First-principles data

VZn2Ga [P4/mmm] was studied in r2SCAN+SOC, where its density of states within about 0.4 eV of the Fermi energy equals 0.321 states/eV per atom.
Within HSE06 hybrid DFT, YAuSi [P6_3mc] is found to have a calculated band gap of 0.00 eV.
Within r2SCAN+D3(BJ), a (10-11) slab of Y4SeS2 [R-3m] (slab thickness = 13.3 Å) is found to have a work function of 3.44 eV.
Zr4Se3S [I4mm] was studied in RPA@r2SCAN, where its mixing energy relative to ZrS and ZrSe in the P4/nmm structure equals 22.18 meV per atom.
Within r2SCAN+D3(BJ)-ATM, O substituting for Br in rock-salt AgBr [Fm-3m] (1 in 16) is found to have a ΔE_sub of 1.95 eV.
A (0001) slab of neptunium(III) chloride [P6_3/m] (slab thickness = 8.4 Å) was studied in HSE06 hybrid DFT, where its maximum local spin moment equals 3.932 μB.
Au5SnAs2 [Immm] was studied in mBEEF (remark: doubtful: it includes the strain energy of another functional's geometry), where its heat of formation equals 0.02 eV atom⁻¹.
Within r2SCAN+D3(BJ), a neutral Cu interstitial in AuSnSb [F-43m] (24-atom cell, from the pure elements) is found to have an E_form of 1.05 eV.
Within LDA (VWN), Ba2SnPbRh2Ge4 [Amm2] is found to have a density of states within about 0.4 eV of the Fermi energy of 0.442 states/eV per atom.
Within DFT (PBEsol), KLaS2 [R-3m] is found to have an average volume per atom of 28.2 A^3/atom. In the lab, it shows a volume of 28.79 Å³/atom (300 K, diffraction).
Within HSEsol, a two-dimensional structure of Mo2S2SeTe [Cm] (number of layers: 2) (remark: doubtful) is found to have an E_vac − E_CBM of 4.77 eV.
A (100) slab of SrAg2GeSi [I4mm] (slab thickness = 8.7 Å) was studied in DFT-LDA (remark: doubtful: it includes the strain energy of another functional's geometry), where its surface energy σ equals 1.11 J/m².
TiPt2Zn2 [C2/m] was studied in HSEsol, where its density of states within about 0.2 eV of the Fermi energy equals 0.346 states/eV per atom.
Within HISS, the Co_Al^× defect (next to 6 Al, 4 Cu and 1 Rh) in RhCoCu2Al6 [P3m1] (simulation box of 30 atoms) is found to have a spin polarization near E_F of -18.10 %, a total spin magnetic moment of the cell of 4.949 μB and a maximum local spin moment of 1.994 μB.
YGaI2Cl2 [P-1] was studied in r2SCAN+rVV10 (remark: doubtful), where its effective mass of electrons equals 1.37 m_e.
Within r2SCAN meta-GGA, the In_Cd defect (site 2 of 2) in Mg3Cd3Zn2Se8 [P-4] (1 out of 6) is found to have a ΔE_sub of 1.13 eV.
The Sn_i^× defect in Sn2GeSi [Pm] (simulation box of 24 atoms) was studied in r2SCAN meta-GGA, where its density of states within about 0.4 eV of the Fermi energy equals 0.161 states/eV per atom.
The Bi_Si defect in trimanganese silicide [Fm-3m] (25% Bi doping) was studied in r2SCAN meta-GGA (remark: doubtful: the cells may be in different spin or electronic states, so their differences needn't come from the stated change), where its density of states within about 0.4 eV of the Fermi energy equals 0.668 states/eV per atom, its spin polarization near E_F equals -17.53 %, its total spin magnetic moment of the cell equals 34.25 μB and its maximum local spin moment equals 3.139 μB.
Within r2SCAN meta-GGA, a (100) slab of β-platinum(IV) oxide (slab thickness = 8.9 Å) is found to have a calculated band gap of 0.00 eV. Experiment gives PtO2 (P-3m1) a band gap of 1.8 eV (nanostructure, quoted from Jin et al.).
The Si_As defect (site 1 of 2) in Sc6P2As3Sb [P-1] (1 out of 9) was studied in HSE06 hybrid DFT (remark: doubtful: it includes the strain energy of another functional's geometry), where its ΔE_sub equals 2.32 eV.
RuCu6Ni2 [Immm] was studied in r2SCAN meta-GGA, where its heat of formation equals 0.15 eV atom⁻¹.
The Cl_S defect (site 4 of 7) in SnGa4S7 [Pc] (1 out of 14) was studied in DFT (PBEsol), where its ΔE_sub equals 1.23 eV.
Within HSE06 hybrid DFT, the V_Pt^× defect (site 2 of 4) in Sc2Pt9Zn [P4/mmm] (pure-element reservoirs, 24-atom supercell) (remark: doubtful: it includes the strain energy of another functional's geometry) is found to have an E_form of 1.95 eV.
Within r2SCAN meta-GGA, the V_B^× defect in Sc2Rh6B [Fm-3m] (simulation box of 36 atoms) is found to have a density of states within about 0.4 eV of the Fermi energy of 0.747 states/eV per atom.
CeAgAs2 [P4/nmm] was studied in DFT (PBEsol), where its heat of formation equals -0.79 eV atom⁻¹.
Within HSE06 hybrid DFT, a potassium atom occupying a titanium lattice site (15-fold site) in Ti5Sn3 [P63/mcm] (substituted fraction x = 1/20) is found to have a density of states within about 0.4 eV of the Fermi energy of 0.508 states/eV per atom.
Within DFT (PBEsol), a (100) film of TlCu3Se2 (about 14 Å thick, with Te for the outermost Se) is found to have a work function of 3.86 eV.
Within rVV10, RhAg8 [I4/mmm] (remark: doubtful: it includes the strain energy of another functional's geometry) is found to have a heat of formation of 0.09 eV atom⁻¹.
Within HSE06 hybrid DFT, the (110) surface of NaGaO2 [I-42d] (5.5 Å film) is found to have a surface energy σ of 1.14 J/m².
Within optPBE-vdW, the Ni_Pt^× defect (site 3 of 3) in La2Pt4NiGa3 [P-4m2] (simulation box of 30 atoms) is found to have a density of states within about 0.4 eV of the Fermi energy of 0.639 states/eV per atom.
The La_Sr defect in Sr2Cu4GeAs3 [C222] (1 out of 6) was studied in DFT (PBEsol) (remark: doubtful: it relaxed to a cell whose proportions differ from the given one's by over 8%), where its ΔE_sub equals -0.83 eV.
A (010) slab of Rh2CoCu2Al5 [Amm2] (slab thickness = 8.3 Å) was studied in DFT (PBEsol), where its surface energy σ equals 1.62 J/m².